Simulation summary

Within BLYP, SrCr2As2 (I4/mmm, no. 139) ([001] axis strained uniaxially by +1.2%) is found to have a DOS within ~0.2 eV of E_F of 0.686 states/eV per atom and a maximum site-projected spin moment of 2.443 Bohr magnetons. Experimentally, unstrained SrCr2As2 (I4/mmm) has an ordered moment of 1.9 μB (polycrystal, for Cr, 12 K, neutron powder diffraction).
Within WC, Ni2AuInSb (P3m1, no. 156) (with the lattice vectors of Ni2CuInSb) is found to have a DOS within ~0.2 eV of E_F of 0.395 states/eV per atom.
Within r2SCAN meta-GGA, SiGa (I-4m2, no. 119) (with the lattice vectors of SiSn) is found to have a DOS within ~0.2 eV of E_F of 0.528 states/eV per atom and an average v_F of 9.836 10⁵ m/s.
Within DFT (PBE), FeNiC2O6 (R-3) (remark: not the ground state) is found to have a DOS within ~0.2 eV of E_F of 0.464 states/eV per atom, a spin polarisation near the Fermi level of -100 % and a maximum site-projected spin moment of 3.702 Bohr magnetons.
ZrVSiGe (Pmm2, no. 25) (-1.2% equibiaxial strain in (001)) was studied in DFT (PBEsol), where its DOS within ~0.2 eV of E_F equals 0.862 states/eV per atom, its strain energy equals 3.323 meV atom⁻¹ and its direction-averaged in-plane stress σ_ip (positive for tension) equals -2.739 GPa.
Within r2SCAN meta-GGA, TaWTe8 (P422, no. 89) ([001] axis strained uniaxially by -0.5%) is found to have a DOS within ~0.2 eV of E_F of 0.308 states/eV per atom.
Within r2SCAN meta-GGA, MoP2 (Cmc21, no. 36) (+1.5% shear deformation between [100] and [010]) is found to have a DOS within ~0.2 eV of E_F of 0.160 states/eV per atom, a strain energy of 1.309 meV atom⁻¹ and a τ_shear of 1.896 GPa.
SrRuO3 (I4/mcm) (+1.6% biaxial strain in the (001) plane) was studied in PBE+rVV10L, where its DOS within ~0.2 eV of E_F equals 0.543 states/eV per atom, its spin polarisation near the Fermi level equals -24.46 % and its maximum site-projected spin moment equals 1.175 Bohr magnetons. Experiment gives unstrained SrRuO3 (perovskite, Pnma) an ordered moment of 1.4 μB (for Ru, neutron diffraction).
TiNbSi4 (Amm2, no. 38) ((001) biaxial strain, ε_∥ = -4.5%, ε_⊥ = 0) was studied in DFT (PBE), where its DOS within ~0.2 eV of E_F equals 0.417 states/eV per atom, its strain energy equals 86.28 meV atom⁻¹ and its direction-averaged in-plane stress σ_ip (positive for tension) equals -23.16 GPa.
Within r2SCAN meta-GGA, Mn2SbBi (P-6m2) is found to have a DOS within ~0.2 eV of E_F of 0.388 states/eV per atom, an average v_F of 5.709 10⁵ m/s, a spin polarisation near the Fermi level of -4.51 % and a maximum site-projected spin moment of 3.830 Bohr magnetons.
AuSn (P63/mmc, no. 194) (with the lattice vectors of PtSn) was studied in DFT-LDA, where its DOS within ~0.2 eV of E_F equals 0.307 states/eV per atom and its average v_F equals 11.62 10⁵ m/s.
AuGaAl (F-43m, no. 216) (with the lattice vectors of CuGaAl) was studied in optB86b-vdW, where its DOS within ~0.2 eV of E_F equals 0.263 states/eV per atom and its average v_F equals 11.98 10⁵ m/s.
Within DFT (PBEsol), CuCoAl (Pmmm, no. 47) (with the lattice vectors of CuRhAl) is found to have a DOS within ~0.2 eV of E_F of 0.667 states/eV per atom, an average v_F of 4.208 10⁵ m/s, an isotropic shear modulus μ (Hill approximation) of 45.33 GPa, a VRH-averaged elastic modulus E of 111.5 GPa, a maximum site-projected spin moment of 0.000 Bohr magnetons and a Poisson's ratio (Voigt–Reuss–Hill average) of 0.230.
NbMo3C2N2 (Pmm2, no. 25) was studied in DFT-LDA, where its DOS within ~0.2 eV of E_F equals 0.218 states/eV per atom.
WSi (P-6m2, no. 187) was studied in PBEsol+SOC, where its DOS within ~0.2 eV of E_F equals 0.327 states/eV per atom and its average v_F equals 4.545 10⁵ m/s.
Within DFT (PBE), WVS2Se2 (P-6m2, no. 187) is found to have a DOS within ~0.2 eV of E_F of 0.231 states/eV per atom, a spin polarisation near the Fermi level of -7.78 % and a maximum site-projected spin moment of 0.764 Bohr magnetons.
Within vdW-DF-cx, Ni2SeS (P-6m2) (+2% uniaxial strain along [1-100]) is found to have a DOS within ~0.2 eV of E_F of 0.653 states/eV per atom and an average v_F of 3.592 10⁵ m/s.
Within rev-vdW-DF2, Nb2SSe3 (P3m1, no. 156) is found to have a DOS within ~0.2 eV of E_F of 0.921 states/eV per atom.
ZrWMo2N4 (P2/m) (at 4.5 GPa) was studied in AM05, where its DOS within ~0.2 eV of E_F equals 0.426 states/eV per atom.
Cu (Fm-3m, no. 225) ([111] axis strained uniaxially by +0.8%) was studied in DFT (PBEsol), where its DOS within ~0.2 eV of E_F equals 0.299 states/eV per atom, its average v_F equals 10.86 10⁵ m/s and its strain energy equals 0.112 meV atom⁻¹.
Within DFT (PBE), Al2SbCl (P-6m2, no. 187) (with the lattice vectors of Tl2SbCl) is found to have a DOS within ~0.2 eV of E_F of 0.261 states/eV per atom.
Au5Sn (R32, no. 155) (uniaxially strained by +2% along [11-20], zero transverse strain) was studied in DFT (PBE), where its DOS within ~0.2 eV of E_F equals 0.296 states/eV per atom, its strain energy equals 2.989 meV atom⁻¹ and its σ_uniaxial (tensile > 0) equals 2.523 GPa.
SnReSe4 (P3m1, no. 156) (under 1.5 GPa) was studied in DFT-LDA, where its DOS within ~0.2 eV of E_F equals 0.575 states/eV per atom, its spin polarisation near the Fermi level equals 34.88 % and its maximum site-projected spin moment equals 0.647 Bohr magnetons.
Within DFT (PBEsol), RuNiAl2 (P4/mmm, no. 123) (-1.6% equibiaxial strain in (001)) is found to have a DOS within ~0.2 eV of E_F of 0.355 states/eV per atom, an average v_F of 5.302 10⁵ m/s, a strain energy of 6.913 meV atom⁻¹ and a direction-averaged in-plane stress σ_ip (positive for tension) of -5.784 GPa.
Sr2NbTiO6 (I4/m) was studied in r2SCAN meta-GGA, where its DOS within ~0.2 eV of E_F equals 0.220 states/eV per atom.
TiSi (Cmmm, no. 65) was studied in r2SCAN meta-GGA, where its DOS within ~0.2 eV of E_F equals 0.522 states/eV per atom.
Within rev-vdW-DF2, MoZrTe4 (P-6m2, no. 187) is found to have a DOS within ~0.2 eV of E_F of 0.347 states/eV per atom.
A sheet of NiO (+2.4% in-plane uniaxial strain perpendicular to the shortest lattice vector) was studied in DFT (PBEsol), where its DOS within ~0.2 eV of E_F equals 0.709 states/eV per atom, its spin polarisation near the Fermi level equals -40.31 %, its maximum site-projected spin moment equals 0.868 Bohr magnetons, its strain energy equals 6.722 meV atom⁻¹ and its uniaxial stress (tension positive) equals 2.395 N/m.
Within DFT (PBEsol), GdRu2 (Fd-3m, no. 227) (remark: not the ground state; doubtful: the average over energy may be far from the value at the Fermi level itself, and can even change the other way) is found to have a DOS within ~0.2 eV of E_F of 1.204 states/eV per atom.
Within DFT (PBE), PtCo2NiSi4 (Pm) is found to have a DOS within ~0.2 eV of E_F of 0.277 states/eV per atom.
RuCoAl2 (P4/mmm, no. 123) was studied in DFT (PBEsol), where its DOS within ~0.2 eV of E_F equals 0.546 states/eV per atom, its average v_F equals 4.013 10⁵ m/s, its isotropic shear modulus μ (Hill approximation) equals 117.8 GPa, its VRH-averaged elastic modulus E equals 296.4 GPa, its c11 equals 323.2 GPa and its c12 equals 136.8 GPa.
CoNiGeSi (Pm, no. 6) was studied in RPBE, where its DOS within ~0.2 eV of E_F equals 0.400 states/eV per atom.